r2SCAN meta-GGA predicts that NiZr2Hf (space group Cmcm) has an average volume per atom of 19.6 A^3/atom. r2SCAN meta-GGA predicts that a (101)-oriented surface of RuV2B2 (space group Cmmm) has a surface formation energy of 3.21 J/m^2. r2SCAN meta-GGA gives the (01-15) surface of TbSc2 (space group R-3m) a work function Φ of 3.25 eV. r2SCAN meta-GGA gives the (112) surface of MnPd3Zn12 (space group P4/mmm) a work function Φ of 4.45 eV. HSE06 hybrid DFT gives chromium(IV) oxide (space group Pnma) a theoretical VBM–CBM gap of 1.42 eV. r2SCAN meta-GGA predicts that Ir2La6O (space group P21/c) has a formation energy per atom of -1.13 eV atom⁻¹. r2SCAN meta-GGA gives UCaSr2O6 (space group P21/c) an incompressibility of 109 GPa. r2SCAN meta-GGA gives GaZn2AgS4 (space group I-42m) a modulus of elasticity in shear of 28 GPa and an E of 75 GPa. r2SCAN+rVV10 gives dilithium metasilicate (space group Cmc21) an incompressibility of 86 GPa. r2SCAN meta-GGA predicts that Ti5CoSe10 (space group P-1) has a modulus of elasticity in shear of 37 GPa and an E of 88 GPa. r2SCAN+U predicts that PtVO4 (space group Cmmm) has a modulus of elasticity in shear of 113 GPa and an E of 296 GPa. r2SCAN meta-GGA predicts that a (103)-oriented surface of ordered Mg0.5Hg0.5SnP2 (space group I-4) (remark: may be polar) has a surface formation energy of 0.73 J/m^2. HSE06 fit to orders gives Bi2NiO6 (space group P42/mnm) (transition: Néel) a θCW (HSE06, fit to magnetic configurations) of -31 K. r2SCAN+rVV10 predicts that anorpiment (arsenious sulfide) has an average volume per atom of 24.7 A^3/atom. When As2S3 (P-1) is measured, the volume is 24.42 Å³/atom (diffraction). r2SCAN meta-GGA gives TaCo2B (space group P21/c) an incompressibility of 266 GPa. PBEsol+DMFT at 600 K with a fixed double counting predicts that PbRhMn2 (space group I-4m2) (double counting: fixed, bands: pbesol, kelvin: 600) has a spectral weight on magnetic ions normalised to the total at the poorer edge of the DMFT energy gap, assigned 0 if there is no gap or a broad band sets it of 0.00 % and a mean persistent Mn moment (DMFT) of 3.47 μ_B.